r2SCAN meta-GGA predicts that gamma-Al₄Cu₉ has a modulus of elasticity in shear of 80.0 GPa, an elastic modulus of 203 GPa, a transverse contraction ratio of 0.27, a density of 7.04 g/cm3, a B of 148 GPa and an AU of 0.00. In experiments on Al4Cu9 (P-43m), the Young's modulus is 186.8 GPa (γ, indentation modulus, assumed Poisson ratio 0.30, diffusion couple layer, Berkovich nanoindentation) and the density is 6.85 g/cm³ (γ).
r²SCAN+U gives manganese(II) fluoride (Fm3̄m) a Néel temperature of 4.7 K, a MFA critical temperature Tc of 12 K, a Curie-Weiss temperature θCW of -41 K, a spin-wave bandwidth of 1.7 meV and a highest magnon speed of 0.59 km/s. In experiments on MnF2 (P42/mnm), the Néel temperature is 67.3 K (polycrystal, heat capacity) and the Curie-Weiss temperature is -97 K (fitted from 200 to 300 K, from the magnetic susceptibility).
r²SCAN+U predicts that FeSr₂TeO₆ (P1̄) has an average spin moment ms per Fe site including the moments it induces of 4 Bohr magnetons.
r²SCAN+rVV10 gives CdK₄As₂ (R3̄m) a K 3p electron count per atom (filled states) of 6.0, a centre of gravity of the occupied K 3p states with respect to the top of the valence band of -14.40 eV, a Cd 4d electron count per atom (filled states) of 9.9, a centre of gravity of the occupied Cd 4d states with respect to the top of the valence band of -8.43 eV, an As 4s electron count per atom (filled states) of 1.8 and a centre of gravity of the occupied As 4s states with respect to the top of the valence band of -9.14 eV.
r2SCAN meta-GGA gives Al₁₀Os₂Lu (Cmcm) an optical absorption per unit volume of a small spherical particle in water between 400 and 700 nm of 8.8 μm²/μm³ and an optical absorption per unit volume of a small spherical particle in water between 700 and 1350 nm of 3.6 μm²/μm³.
r²SCAN+rVV10 gives Bi₂In₂Sr (Cmcm) a total DOS at the Fermi energy calculated with SOC of 0.49 per eV per atom.
r2SCAN meta-GGA gives RhMoV₂ (P4/mmm) a g(EF) of 0.91 per eV per atom.
r2SCAN meta-GGA gives Mg2IrGa6 (P-3m1) an iridium 5d density of states at the Fermi energy per eV per iridium atom of 0.35, a gallium 4s density of states at the Fermi energy per eV per gallium atom of 0.077 and a gallium 4p density of states at the Fermi energy per eV per gallium atom of 0.23.
r2SCAN meta-GGA predicts that Ni₄Ti₃As₄ (Pm) has a Ti 3d electron count per atom (filled states) of 3.0, a centre of gravity of the occupied Ti 3d states with respect to the Fermi energy of -2.39 eV, a Ni 3d electron count per atom (filled states) of 8.9, a centre of gravity of the occupied Ni 3d states with respect to the Fermi energy of -2.40 eV, an As 4s electron count per atom (filled states) of 1.6 and a centre of gravity of the occupied As 4s states with respect to the Fermi energy of -12.33 eV.
r2SCAN meta-GGA gives GaNiSc (C2/m) a reflectivity (450 nm) of 49 %, a reflectivity (550 nm) of 53 %, a reflectivity (633 nm) of 56 % and a reflectivity (650 nm) of 56 %.
r²SCAN+rVV10 gives KTaS4 (C2/c) an enthalpy of formation of -1.06 eV/atom.
r2SCAN meta-GGA gives AuSc₂Y (Cmcm) a principal component of the electric field gradient at the yttrium site of -3.07 ×10²¹ V/m², an asymmetry parameter η of the Y EFG tensor of 0.88, a principal component of the electric field gradient at the scandium site of -0.90 ×10²¹ V/m², an asymmetry parameter η of the Sc EFG tensor of 0.92, an unsigned quadrupole coupling constant (QCC) of Sc of 4.79 MHz and a position of the highest-frequency peak in the scandium NQR spectrum of 0.932 MHz.